crystal  symmetry  case  functional  remark  result  measured
AlSe  P63mc  As substituting for Se (site 4 of 4), 1 in 24  BEEF-vdW  -  total spin moment ms of the cell 0.975 Bohr magnetons; largest local magnetic moment (spin contribution) 0.176 Bohr magnetons  -
HfTaPd6  P63/mmc  neutral Pd-on-Ta antisite, 48-atom cell, from the pure elements  PBEsol  -  formation energy E_f 0.40 eV  -
quadruple perovskite GdMn4Cu3O12  -  point defect Gd_Cu×, 40-atom host supercell, chemical potentials taken from the elemental phases  r²SCAN  doubtful  formation energy E_f -5.93 eV  -
Ir3Sn7  Im-3m  Pt substituting for Ir, 1 in 12  r²SCAN+rVV10  -  substitution energy 0.32 eV  -
tetragonal Zr6PdIn  I4/mmm, tetragonal  (100) surface, 11.0-Å-thick slab  HSE12s  -  electronic density of states near the Fermi level (within about 0.2 eV) 1.024 states/eV per atom  -
tetragonal CrNi2  I4/mmm, tetragonal  (001) surface, 5.3-Å-thick slab  r²SCAN  -  vacuum work function 4.35 eV  -
tetragonal Sr2Cu2ZnO2Se2  I4/mmm, tetragonal  (100) surface, 6.0-Å-thick slab  PBEsol  -  electron affinity χ 3.30 eV  -
PdAl4Si  I41/amd  -  r²SCAN  -  formation enthalpy -0.34 eV atom⁻¹  -
cubic Sc4CdZnO8  F-43m, cubic  point defect Zn_Sc×, simulation box of 28 atoms  PBEsol  -  total spin moment ms of the cell 1 Bohr magnetons; largest local magnetic moment (spin contribution) 0.138 Bohr magnetons  -
trigonal Hf3Zr3C4N2  P-3m1, trigonal  point defect V_Hf× (next to 6 C), 36-atom host supercell, chemical potentials taken from the elemental phases  PBEsol  -  formation energy E_f 8.67 eV  -
hexagonal Cu5In  P-62m, hexagonal  (10-10) surface, 7.9-Å-thick slab  SG4  doubtful: it includes the strain energy of another functional's geometry  surface energy per unit area 1.73 J m⁻²  -
InGaSb2  P3m1  -  r²SCAN  -  a-axis lattice constant 4.472 Å; c 7.405 Å; crystal density 5.543 g/cm3; average nearest-neighbor distance 2.710 Å; average distance between Ga and its 4 nearest neighbours 2.704 Å  -
LiCd2InTe4  I-42m  Sn substituting for In, 1 in 4  mBJ  doubtful  total spin moment ms of the cell 0.496 Bohr magnetons; largest local magnetic moment (spin contribution) 0.070 Bohr magnetons  -
MgInSnBi  -  (110) film, about 7 Å thick (on the ordered crystal's own axes), with Cd for the outermost In  PBEsol  -  vacuum work function 4.12 eV  -
cubic RbUO3  Pm-3m, cubic  -  Hartree-Fock  -  largest local magnetic moment (spin contribution) 0.908 Bohr magnetons  ordered moment = 0.2 μB (for U, low-temperature neutron powder diffraction)
orthorhombic BaPd2PSb  Fmmm, orthorhombic  point defect Se_P, on 1 of 6 sublattice sites  PBEsol  -  electronic density of states near the Fermi level (within about 0.4 eV) 0.416 states/eV per atom  -
orthorhombic La5Rh2Ge  Fmmm, orthorhombic  point defect La_Rh×, 32-atom host supercell, chemical potentials taken from the elemental phases  PET-OMat-S (machine-learned potential)  -  formation energy E_f 2.77 eV  -
tetragonal W2Cu5Pt7Ni2  I-42m, tetragonal  -  PBEsol  -  atomic volume 13.5 Å3/atom  -
Sc2TiNi3  P63/mmc  -  PBEsol  -  crystal density 6.022 g/cm3; average nearest-neighbor distance 2.566 Å; a-axis lattice constant 5.059 Å; c 7.808 Å; average distance between Ti and its 6 nearest neighbours 2.475 Å  -
trigonal dimagnesium silicate  P-3m1, trigonal  point defect Co_Si, on 1 of 6 sublattice sites  PBEsol  -  substitution energy 7.29 eV  -
hexagonal BaSrAu4  P6/mmm, hexagonal  point defect V_Au×, simulation box of 24 atoms  PBEsol  -  electronic density of states near the Fermi level (within about 0.4 eV) 0.346 states/eV per atom  -
rhombohedral MgCd4Se2Te3  R3m, rhombohedral  -  r²SCAN  -  electron effective mass m* 0.12 m₀  -
tetragonal Sc2O  I4_1/amd, tetragonal  (110) surface, 10.8-Å-thick slab  r²SCAN+D3(BJ)-ATM  -  electronic density of states near the Fermi level (within about 0.2 eV) 0.767 states/eV per atom  -
trigonal Ba3MgTaNbO9  P3m1, trigonal  point defect V_Ba× (site 3 of 3), 30-atom host supercell, chemical potentials taken from the elemental phases  PBEsol  doubtful  formation energy E_f 9.13 eV  -
tetragonal Hf2Pt2InSb  I-42d, tetragonal  -  PET-OMat-S (machine-learned potential)  -  single-crystal elastic constant C44 68.54 GPa; isotropic Poisson ratio (VRH) 0.292; longitudinal sound velocity vl (polycrystalline) 4.098 km/s; transverse sound velocity vt of the polycrystalline aggregate 2.220 km/s; elastic Debye temperature θD 264.8 K  -
NbSn2S6  P-31m  sheet, 1 layer  rVV10  doubtful: the cells may differ in a second way, such as a distortion that only some of them made, so their differences needn't come from the stated change  vacuum work function 6.29 eV  -
monoclinic HfPtSe2Te2  Cm, monoclinic  two-dimensional structure, 3 monolayers  HSE06+D3(BJ)  doubtful  valence band maximum below the vacuum level 5.22 eV  -
orthorhombic B2NP  Pmc2_1, orthorhombic  (110) surface, 7.5-Å-thick slab  HSE12  -  valence band maximum below the vacuum level 5.87 eV  -
orthorhombic Cu3SbTe4  Pmn2_1, orthorhombic  -  PBEsol  -  wavenumber of the lowest-lying optical phonon at the Brillouin zone centre (negative if imaginary) 31.24 cm^-1  -
orthorhombic Ti2TaSi6  C222, orthorhombic  (001) surface, 13.1-Å-thick slab  r²SCAN  -  average nearest-neighbor distance 2.566 Å; extent of the slab's atomic coordinates along the surface normal 10.97 Å; minimum nearest-neighbour distance 2.511 Å  -
triclinic Zr2CrWTa4C8  P-1, triclinic  -  r²SCAN+rVV10  doubtful: it includes the strain energy of another functional's geometry  formation enthalpy -0.63 eV atom⁻¹  -
monoclinic HfSbS4  C2/m, monoclinic  two-dimensional structure, 1 monolayer  r²SCAN+rVV10  -  calculated energy band gap 0.00 eV  -